Computed values

| formula | space group | case | theory | remark | result | measured |
|---|---|---|---|---|---|---|
| La4Ir3Zn | Pmm2 | +3% uniaxial strain along [100] | r2SCAN | - | longest distance from La to its first shell of neighbours 3.386 Å; mean transverse strain -1.099 % | - |
| AlCu4 | P213, No. 198 | - | r2SCAN | - | volume 12.2 Å³ per atom | - |
| CrSi | P21/c, No. 14 | -3% uniaxial deformation along [100] | LDA | - | density of states within about 0.2 eV of the Fermi level 0.628 states/eV per atom | - |
| Ag3CuS8Si2Zn2 | P1, No. 1 | -1% uniaxial deformation along [010] | PBEsol | - | volume 19.4 Å³ per atom | - |
| BaCu2Si2Y | P-3m1, No. 164 | - | HSE06 | doubtful: it includes the strain energy of another functional's geometry | formation energy -0.51 eV per atom | - |
| Al5As4InP2 | P3m1, No. 156 | +1% uniaxial deformation along [1-100] | TM | - | hole mass (harmonic mean over directions) 0.314 m_e; uniaxial stress, positive in tension 1.034 GPa | - |
| C6H6O7 | P212121 | at 1 GPa | r2SCAN+rVV10 | doubtful | mean electron effective mass 5.06 electron masses | - |
| AuInSc2 | P4/mmm, No. 123 | - | mBEEF | - | density of states within about 0.2 eV of the Fermi level 0.578 states/eV per atom; mean Fermi velocity 4.531 10⁵ m/s | - |
| O2Si | P-3m1, No. 164 | - | HSE06+D3(BJ) | - | theoretical smallest direct gap 8.648 eV; median energy of the optical transitions 16.59 eV | O2Si (P42/mnm): optical gap 8.75 eV (single crystal, 290 K, optical absorption threshold) |
| CoRh | P4/nmm, No. 129 | - | LDA | without LO-TO splitting | highest zone-center phonon frequency 269 cm⁻¹ | - |
| Ni2GaS3 | Cm | Imm2 order | WC | - | density of states within about 0.4 eV of the Fermi level 0.828 states/eV per atom | - |
| LaNiO2 | P4/mmm, No. 123 | - | r2SCAN | doubtful | volume 13.1 Å³ per atom | - |
| monteponite (CdO) | - | - | PBEsol | - | volume 13.0 Å³ per atom | volume 12.94 Å³/atom (diffraction) |
| Li2HgSiS2Se2 | Aem2 | - | HSE06 | - | formation energy -0.88 eV per atom | - |
| AlCuPtTi | F-43m, No. 216 | - | SevenNet-0 (machine-learned potential) | doubtful: it relaxed to a cell whose proportions differ from the given one's by over 8% | shear modulus (Hill average) 19.89 GPa; Young's modulus (Hill average) 57.43 GPa; elastic constant C11 218.1 GPa; elastic constant C12 131.1 GPa; elastic constant C13 158.2 GPa; elastic constant C33 203.1 GPa | - |
| Ge5S7Sn2 | R-3m, No. 166 | - | HSE06 | - | theoretical band gap 0.00 eV | - |
| CuGa2PS2 | I-4m2, No. 119 | +1.5% uniaxial deformation along [001] | MACE-MPA-0 (machine-learned potential) | - | energy relative to the unstrained cell 0.661 meV/atom; uniaxial stress, positive in tension 0.718 GPa | - |
| CHf6N2 | P-31m, No. 162 | - | SevenNet-0 (machine-learned potential) | - | shear modulus (Hill average) 50.89 GPa; Young's modulus (Hill average) 139.2 GPa; elastic constant C11 303.8 GPa; elastic constant C12 136.2 GPa; elastic constant C13 123.1 GPa; elastic constant C33 228.9 GPa | - |
| PtCu5 | P2/m | - | PBEsol | - | bulk modulus 187 GPa | - |
| CdF6Rb2Zn | Fm-3m, No. 225 | - | r2SCAN | - | volume 15.5 Å³ per atom | - |
| Cu4Ga2ScTi | P4/mmm, No. 123 | - | LDA (VWN) | doubtful: the smearing may have much effect on the result | largest spin moment on one atom 0.000 μB | - |
| Sc4AsS4 | C2/m | +4.5% uniaxial strain along [100], other dimensions held | HSE06 | - | density of states within about 0.2 eV of the Fermi level 0.237 states/eV per atom | - |
| BaLaNO | R3m, No. 160 | - | PBEsol+D3(BJ) | - | mean electron effective mass 0.69 electron masses | - |
| AsKSn | P63mc, No. 186 | +1% (10-10) biaxial strain | SCAN | - | mean electron effective mass 0.10 electron masses | - |
| Sc2TaC2 | C2/c | - | PBEsol | - | formation energy -0.66 eV per atom | - |
| Fe2CrCSn | P4/mmm | -1% biaxial strain in the (001) plane | r2SCAN | - | density of states within about 0.2 eV of the Fermi level 0.638 states/eV per atom; spin polarisation near the Fermi level -28.78 %; largest spin moment on one atom 2.160 μB | - |
| ClFYb | P4/nmm, No. 129 | pressurized to 3 GPa | r2SCAN | - | onset of strong absorption (10 per μm) 7.990 eV; reflectance at 589 nm 8.365 %; refractive index at 589 nm 1.814; extinction coefficient at 589 nm 0.000; refractive index at 193 nm 2.082; extinction coefficient at 193 nm 0.000 | - |
| MnNi6 | C2/m, No. 12 | - | PBEsol | - | volume 10.6 Å³ per atom | - |
| CaO6RuSr2 | I4/m, No. 87 | -1.6% (001) biaxial strain | PBEsol | - | density of states within about 0.2 eV of the Fermi level 0.371 states/eV per atom; spin polarisation near the Fermi level 80.93 %; largest spin moment on one atom 1.241 μB; energy relative to the unstrained cell 4.659 meV/atom; mean in-plane stress, positive in tension -3.421 GPa | - |
| MgSe2Zn | Pmc21, No. 26 | - | HSE06 | - | theoretical band gap 2.95 eV | - |
| BNi2 | I4/mcm, No. 140 | +1% [001] uniaxial strain, lateral dimensions fixed | r2SCAN | - | mean distance to the nearest neighbour 2.117 Å; shortest distance from Ni to its first shell of neighbours 2.117 Å; longest distance from Ni to its first shell of neighbours 2.707 Å | - |
| BaGe2Ru2 | Fddd, No. 70 | pressurized to 3 GPa | r2SCAN | - | density of states within about 0.2 eV of the Fermi level 0.264 states/eV per atom | - |